| Formula | Symmetry | Functional | Average volume per atom [A^3/atom] | measured |
|---|---|---|---|---|
| Ba5Ta4O15 | R-3m | DFT-HSE06 | 14.9 | Ba5Ta4O15 (P-3m1): volume 14.29 Å³/atom (298 K, diffraction) |